Computed values

At the HSEsol level, GeSi2O6 (space group C222) (+1.5% uniaxial strain along [010]) shows a calculated smallest direct gap of 6.152 eV.

According to WC, MgZn3O4 (space group P3m1) (-0.8% isotropic strain within the (0001) plane) has a mean electron mass of 0.20 electron masses.

According to SevenNet-0 (machine-learned potential), YReRu2Si2 (space group Cmmm) (uniaxial strain ε = -1% along [100]) has a volume of 16.4 Å³ per atom.

According to DFT (PBEsol), SrSc2TiO6 (space group Imm2) (constrained to the BaSc2TiO6 lattice) (remark: without LO-TO splitting) has a top optical phonon of 710 cm⁻¹.

At the HSE03 level, CuNbO3 (space group R3c) shows a calculated smallest direct gap of 1.798 eV. In the lab, CuNbO3 (C2/m) shows a smallest direct gap of 2.09 eV (powder, diffuse reflectance).

According to rigid-ion Morse (force field), MgZnO2 (space group Pmn21) (-3% strain along the [010] axis, no transverse cell relaxation) (remark: without LO-TO splitting) has a top optical phonon of 677 cm⁻¹.

At the GLLB-SC level, SrS (strontium sulfide) (space group Fm-3m) (constrained to the CaS lattice) shows a calculated smallest direct gap of 4.385 eV. When unstrained SrS (NaCl structure, Fm-3m) is measured, the smallest direct gap is 4.83 eV (2 K, at X).

At the DFT (PBEsol) level, a sheet of AuF2 (remark: doubtful: it relaxed to a cell whose proportions differ from the given one's by over 8%) shows a work function of 6.21 eV.

According to rev-vdW-DF2, PI3 (phosphorus triiodide) (space group R-3) (-1.5% strain along the [1-100] axis, no transverse cell relaxation) has an energy relative to the unstrained cell of 0.798 meV/atom and a uniaxial stress, positive in tension of -0.428 GPa.

According to DFT (PBEsol), Sr2ZrTiO6 (space group Amm2) has a lattice constant a of 7.941 Å, a lattice constant b of 5.729 Å, a lattice constant c of 5.792 Å, a density of 5.171 g/cm³, a mean distance to the nearest neighbour of 2.063 Å and a shortest distance from Zr to its first shell of neighbours of 2.006 Å.

At the DFT (PBEsol) level, GaNbC2 (space group P63mc) shows an energy of formation of 0.33 eV per atom.

According to DFT (PBEsol), PbWO5 (space group Pm) has a hole mass (harmonic mean over directions) of 1.931 m_e.

At the DFT (PBE) level, PdPt2 (space group P-3m1) shows a density of 17.75 g/cm³, a mean distance to the nearest neighbour of 2.792 Å, a lattice constant a of 2.792 Å, a lattice constant c of 6.882 Å and a mean distance from the Pt site to its 12 nearest neighbours of 2.801 Å.

At the DFT (PBE) level, Cu2InAlSe4 (space group P-3m1) shows a volume of 25.0 Å³ per atom.

According to optB88-vdW, NiCuSe2S2 (space group P2/m) (uniaxial strain ε = +0.5% along [001]) has a calculated band gap of 0.00 eV.

According to r²SCAN+D3(BJ), AgScO2 (space group P4/mmm) (remark: doubtful) has a density of states within about 0.2 eV of the Fermi level of 0.239 states/eV per atom.